Computed values

* Ga₂AlCd₃Sb₃Te₃ (space group Cm): PET-MAD-S 1.6 (machine-learned potential) cell volume per atom 32.0 Å³/atom
* rock-salt SnSe (space group Fm-3m), uniaxially strained by +1.2% along [110]: GGA-PBEsol cell volume per atom 26.4 Å³/atom [measured: unstrained SnSe (Fm-3m): volume 27.27 Å³/atom (diffraction)]
* TaGa₂SbO₈ (space group Cmmm): SevenNet-l3i5 (machine-learned potential) cell volume per atom 11.3 Å³/atom
* Li₂SrO₂ (space group I4₁/amd): r²SCAN+D4 cell volume per atom 13.5 Å³/atom
* Sr2CaAl3 (space group P4/mmm): revTPSS cell volume per atom 28.4 Å³/atom
* Mg₂CaNSb (space group P4/mmm): LDA cell volume per atom 17.7 Å³/atom
* InGa3P2As2 (space group P3m1), at 4 GPa: r²SCAN+D4 cell volume per atom 21.6 Å³/atom
* V2Cr3 (space group I4/mmm), +0.5% biaxial strain in the (110) plane: r²SCAN cell volume per atom 12.0 Å³/atom
* Ge₄Se₃Te (space group Cmmm): HSE cell volume per atom 23.2 Å³/atom
* SnTiBa₂O₆ (space group Fm-3m), P = 6 GPa: GGA-PBEsol cell volume per atom 12.8 Å³/atom
* NaK₃N₄F₂ (space group Cm): HSEsol cell volume per atom 16.4 Å³/atom
* MoP (space group P-6m2), +0.8% uniaxial strain along [1-100]: PET-MAD-S 1.6 (machine-learned potential) cell volume per atom 14.5 Å³/atom [measured: unstrained MoP (P-6m2): volume 14.35 Å³/atom (diffraction)]
* WV₄Ta (space group F-43m): HSE cell volume per atom 14.3 Å³/atom
* Al₂Au₂SeS₃ (space group P1): r²SCAN cell volume per atom 19.6 Å³/atom
* Mg₃BN₃ (space group P4/mmm), P = 15 GPa: LDA cell volume per atom 9.4 Å³/atom [measured: Mg3BN3 (P63/mmc) at ambient pressure: volume 12.46 Å³/atom (diffraction)]
* Ru₅CoWTa (space group Immm): r²SCAN cell volume per atom 13.9 Å³/atom